Calculated properties

When WSCl2 [Cmcm] is calculated with r2SCAN+U+rVV10, the maximum on-site magnetic moment is 1.11 μ_B, the μ0M is 0.00 T and the energy change from FM to the most stable non-FM ordering is -1.1 meV per magnetic atom.

We ran DFT (r2SCAN) on As4 Co4 Na3 [No. 217] and found that its maximum on-site magnetic moment is 1.00 μ_B, its μ0M is 0.00 T, its Fermi-level spin polarization magnitude is 0.00 % and its energy change from FM to the most stable non-FM ordering is -20 meV per magnetic atom.

We ran DFT (r2SCAN) on La4LuPb3Ge [C2/m] (remark: the magnetic order is undecided) and found that its maximum on-site magnetic moment is 0.05 μ_B, its μ0M is 0.02 T and its Fermi-level spin polarization magnitude is 0.00 %.

When La2 Ni1 S2 Se2 [No. 139] is calculated with DFT-PBEsol (remark: the magnetic order is undecided), the maximum on-site magnetic moment is 0.32 μ_B, the μ0M is 0.00 T, the Fermi-level spin polarization magnitude is 0.00 % and the energy change from FM to the most stable non-FM ordering is -2 meV per magnetic atom.

We ran r2SCAN+U on Cr1 Cs1 F7 Mn1 [No. 5] (remark: the magnetic order is undecided) and found that its maximum on-site magnetic moment is 3.30 μ_B, its μ0M is 0.31 T and its energy change from FM to the most stable non-FM ordering is -10 meV per magnetic atom.

When Ni1 O4 W1 [No. 2] is calculated with r2SCAN+U, the maximum on-site magnetic moment is 1.69 μ_B, the μ0M is 0.00 T and the energy change from FM to the most stable non-FM ordering is -1 meV per magnetic atom. When Ni1 O4 W1 (P2/c) is measured, the ordered moment is 2.25 μB (single crystal, for Ni, single-crystal neutron diffraction).

When TiNbO4 [P21] is calculated with r2SCAN+U, the maximum on-site magnetic moment is 0.63 μ_B, the μ0M is 0.18 T and the energy change from FM to the most stable non-FM ordering is 3.1 meV per magnetic atom.

We ran DFT (r2SCAN) on Ca1 Mg1 N1 [No. 12] and found that its maximum on-site magnetic moment is 0.01 μ_B, its μ0M is 0.02 T and its Fermi-level spin polarization magnitude is 6 %.

We ran DFT (r2SCAN) on As2 Fe2 Mg1 [No. 13] and found that its maximum on-site magnetic moment is 3.05 μ_B, its μ0M is 0.00 T, its Fermi-level spin polarization magnitude is 0.00 % and its energy change from FM to the most stable non-FM ordering is -82 meV per magnetic atom.

When Au1 Cs6 O1 Rb3 [No. 40] is calculated with DFT (r2SCAN), the maximum on-site magnetic moment is 0.04 μ_B, the μ0M is 0.01 T and the Fermi-level spin polarization magnitude is 1 %.

When Al1 B6 O16 Ti3 [No. 8] is calculated with r2SCAN+U (remark: the magnetic order is undecided), the maximum on-site magnetic moment is 0.62 μ_B, the μ0M is 0.06 T and the energy change from FM to the most stable non-FM ordering is -0.3 meV per magnetic atom.

We ran r2SCAN+U on Er3 Ni2 O14 Sb3 [No. 5] (remark: 4f moments left out) and found that its maximum on-site magnetic moment is 1.71 μ_B, its μ0M is 0.00 T and its energy change from FM to the most stable non-FM ordering is -2 meV per magnetic atom.

When SrCaCo2N2 [P-4m2] is calculated with DFT (r2SCAN), the maximum on-site magnetic moment is 1.42 μ_B, the μ0M is 0.00 T and the energy change from FM to the most stable non-FM ordering is -278 meV per magnetic atom.

We ran r2SCAN+U on Al1 Bi1 Mn1 O5 [No. 55] and found that its maximum on-site magnetic moment is 2.58 μ_B, its μ0M is 0.00 T and its energy change from FM to the most stable non-FM ordering is -16 meV per magnetic atom.

We ran DFT (r2SCAN) on Co1 Mn3 N4 [No. 221] and found that its maximum on-site magnetic moment is 3.17 μ_B, its μ0M is 0.45 T, its Fermi-level spin polarization magnitude is 5 % and its energy change from FM to the most stable non-FM ordering is -85 meV per magnetic atom.

When O3 Ti1 Zr2 [No. 189] is calculated with r2SCAN+U (remark: the magnetic order is undecided), the maximum on-site magnetic moment is 0.33 μ_B, the μ0M is 0.00 T, the Fermi-level spin polarization magnitude is 0.00 % and the energy change from FM to the most stable non-FM ordering is -4 meV per magnetic atom.

We ran r2SCAN+U on O9 Ti2 Zr7 [No. 189] and found that its maximum on-site magnetic moment is 0.83 μ_B, its μ0M is 0.00 T, its Fermi-level spin polarization magnitude is 0.00 % and its energy change from FM to the most stable non-FM ordering is -99 meV per magnetic atom.

We ran DFT (r2SCAN) on N21 Nb15 Si4 [No. 187] and found that its maximum on-site magnetic moment is 0.09 μ_B, its μ0M is 0.02 T and its Fermi-level spin polarization magnitude is 16 %.

When W2MnB2 [P4/mbm] is calculated with DFT (r2SCAN), the maximum on-site magnetic moment is 2.43 μ_B, the μ0M is 0.00 T, the Fermi-level spin polarization magnitude is 0.00 % and the energy change from FM to the most stable non-FM ordering is -38 meV per magnetic atom.

We ran r2SCAN+rVV10 on Sr9O7 [R-3m] and found that its maximum on-site magnetic moment is 0.09 μ_B, its μ0M is 0.00 T, its Fermi-level spin polarization magnitude is 15 % and its energy change from FM to the most stable non-FM ordering is 4 meV per magnetic atom.

When B1 Co3 [No. 63] is calculated with DFT (r2SCAN), the maximum on-site magnetic moment is 1.65 μ_B, the μ0M is 1.36 T, the Fermi-level spin polarization magnitude is 60 % and the energy change from FM to the most stable non-FM ordering is 58 meV per magnetic atom. Experimentally, B1 Co3 (Pnma) has an ordered moment of 1.116 μB (for Co, saturation magnetization) and a net moment of 0.825 μB/atom (at a low temperature, on a bulk sample).

When Fe4Co3Ni [Im-3m] is calculated with DFT (r2SCAN), the maximum on-site magnetic moment is 3.09 μ_B, the μ0M is 2.35 T, the Fermi-level spin polarization magnitude is 67 % and the energy change from FM to the most stable non-FM ordering is 176 meV per magnetic atom.

We ran r2SCAN+U on Fe1 O6 W1 Zn2 [No. 1] and found that its maximum on-site magnetic moment is 3.41 μ_B, its μ0M is 0.00 T and its energy change from FM to the most stable non-FM ordering is -4 meV per magnetic atom.

When B1 O3 Yb1 [No. 15] is calculated with DFT (r2SCAN) (remark: the magnetic order is undecided), the maximum on-site magnetic moment is 0.92 μ_B, the μ0M is 0.22 T and the energy change from FM to the most stable non-FM ordering is 0.0 meV per magnetic atom.

When Cu1 O2 Pd1 [No. 47] is calculated with hybrid DFT (HSE06), the maximum on-site magnetic moment is 0.68 μ_B, the μ0M is 0.00 T and the energy change from FM to the most stable non-FM ordering is -22 meV per magnetic atom.

When Co1 Ni4 Pd4 [No. 139] is calculated with DFT (r2SCAN), the maximum on-site magnetic moment is 2.24 μ_B, the μ0M is 0.67 T, the Fermi-level spin polarization magnitude is 70 % and the energy change from FM to the most stable non-FM ordering is 82 meV per magnetic atom.

When Mg4 Ni1 O5 [No. 166] is calculated with r2SCAN+U, the maximum on-site magnetic moment is 1.68 μ_B, the μ0M is 0.00 T and the energy change from FM to the most stable non-FM ordering is -55 meV per magnetic atom.

We ran DFT (r2SCAN) on Li5Zn2Ni3In5O15 [C2] and found that its maximum on-site magnetic moment is 1.63 μ_B, its μ0M is 0.00 T and its energy change from FM to the most stable non-FM ordering is -35 meV per magnetic atom.

When Ge2 Hf1 Ni1 O7 [No. 1] is calculated with DFT (r2SCAN), the maximum on-site magnetic moment is 1.67 μ_B, the μ0M is 0.00 T and the energy change from FM to the most stable non-FM ordering is -1 meV per magnetic atom.

We ran DFT (r2SCAN) on Fe2 Ga1 [No. 65] and found that its maximum on-site magnetic moment is 2.79 μ_B, its μ0M is 1.59 T, its Fermi-level spin polarization magnitude is 26 % and its energy change from FM to the most stable non-FM ordering is 54 meV per magnetic atom.

We ran DFT (r2SCAN) on Cr3 F10 H1 Li13 Mn2 Si10 [No. 99] (remark: the magnetic order is undecided) and found that its maximum on-site magnetic moment is 1.06 μ_B, its μ0M is 0.05 T, its Fermi-level spin polarization magnitude is 30 % and its energy change from FM to the most stable non-FM ordering is 0.0 meV per magnetic atom.

We ran DFT (r2SCAN) on Ge1 Mo1 Tc6 [No. 123] and found that its maximum on-site magnetic moment is 0.81 μ_B, its μ0M is 0.00 T and its Fermi-level spin polarization magnitude is 0.00 %.